{"compound": "tetragonal PdK2Cl4", "space_group": "P4/mmm, tetragonal", "method": "GLLB-SC", "calculated band gap [eV]": 3.04, "observed": "optical gap 1.83 eV (single crystal, 8 K, optical absorption)"}
{"compound": "monoclinic ordered Zr0.25Ti0.75N", "space_group": "C2/m, monoclinic", "system": "under uniaxial strain of +1.5% in the [001] direction, other dimensions fixed", "method": "GGA-PBE", "mean distance to the nearest neighbour [Å]": 2.124, "shortest distance from N to its first shell of neighbours [Å]": 2.088, "longest distance from N to its first shell of neighbours [Å]": 2.281}
{"compound": "AgCs2SbCl6 double perovskite", "system": "-1.5% equibiaxial strain in (001)", "method": "GGA-PBEsol", "static permittivity": 12.4}
{"compound": "trigonal Ni3Si5As", "space_group": "P3m1, trigonal", "method": "SevenNet-0 (machine-learned potential)", "volume [Å³ per atom]": 13.9}
{"compound": "tetragonal ordered Na0.5Rb0.5SnI3", "space_group": "P4/mmm, tetragonal", "method": "GGA-PBE", "hole mass (harmonic mean over directions) [m_e]": 0.045}
{"compound": "monoclinic Al3Ga2InAs6", "space_group": "Pm, monoclinic", "system": "[010], [001] shear strain component = +3%", "method": "GGA-PBEsol", "mean distance to the nearest neighbour [Å]": 2.468, "shortest distance from In to its first shell of neighbours [Å]": 2.573, "longest distance from In to its first shell of neighbours [Å]": 2.608}
{"compound": "rock-salt AgCl", "space_group": "Fm-3m", "method": "GFN1-xTB (tight binding)", "volume [Å³ per atom]": 21.7, "observed": "volume 21.33 Å³/atom (diffraction)"}
{"compound": "hexagonal GaS", "space_group": "P63/mmc, hexagonal", "system": "NiAs-type input structure", "method": "LDA", "volume [Å³ per atom]": 17.2}